Simulation summary

| crystal | symmetry | case | functional | result | experiment |
|---|---|---|---|---|---|
| wurtzite GaN | P63mc | +1.5% shear strain between [0001] and [1-100] | DFT-PBEsol | elastic strain energy 0.732 meV atom⁻¹; σ_shear 1.366 GPa | - |
| ScInSSe | No. 160 | - | SevenNet-0 (machine-learned potential) | wavenumber of the lowest-lying optical phonon at the Brillouin zone centre (negative if imaginary) 43.40 cm⁻¹ | - |
| Pt4Pd6LiNi | I4/mmm | - | DFT-r2SCAN | density of states within about 0.4 eV of the Fermi energy 1.067 states/eV per atom; spin polarization near EF -27.46 %; maximum local spin moment 1.135 μ_B | - |
| CsCl-type ruthenium monosilicide | - | - | GW (G0W0@PBE) | calculated band gap Eg 0.0 eV | RuSi (P213): band gap 0.26 eV (electrical transport) |
| ZnCdHgSe2Te | Cm | - | DFT-r2SCAN | formation energy from the elements -0.5 eV/atom | - |
| HfZrS3Se | No. 6 | -1% uniaxial strain along [001] | r2SCAN+D3(BJ) | cell volume per atom 23 Å^3/atom | - |
| HfWO5 | Amm2 | - | DFT-r2SCAN | calculated band gap Eg 0.3 eV | - |
| LaPd2Al | No. 59 | - | DFT-r2SCAN | λe-ph 0.339; electron mean free path at 300 K 7.388 nm | - |